DFT results

BaCuFSe in P4/nmm, No. 129; HSE06; calculated band gap: 2.55 eV; vs measured: band gap = 3.0 eV (optical measurement)
Eu4Hf13N21 in C2/m, No. 12; r2SCAN (remark: the magnetic order is undecided); net moment: 0.02 μB/atom
L21 GaNi2Ti, (331) surface, NM calculation; r2SCAN; surface energy: 2.07 J/m2
BaSr2AlO4F in I4/mcm; r2SCAN+U, at the ground state's structure; estimated depth of Ce³⁺'s 5d level below the conduction band: 1.50 eV
Nb3S4Se2 in P42/n, No. 86, (100) surface; r2SCAN; work function: 5.16 eV
AgAu3Cu4 in I4/mmm, No. 139; r2SCAN; net moment: 0.00 μB/atom
ClHg2O in P-1, No. 2; r2SCAN+rVV10; net moment: 0.00 μB/atom
Hf2Ni2Zr in C2/m, No. 12, (20-3) surface, NM calculation; r2SCAN; surface energy: 2.01 J/m2
LaMg2Ru in Cmcm, No. 63; r2SCAN; volume: 23.2 Å³/atom
pyrochlore Ge2O7Tl2; r2SCAN; energy of formation: -1.35 eV/atom
Os2Re2YZr in Cmc21, No. 36, (101) surface; r2SCAN; surface energy: 2.67 J/m2
MoSSb2 in P-1, No. 2; r2SCAN; volume: 24.5 Å³/atom; vs measured: MoSSb2 (C2/m): volume = 23.48 Å³/atom (diffraction)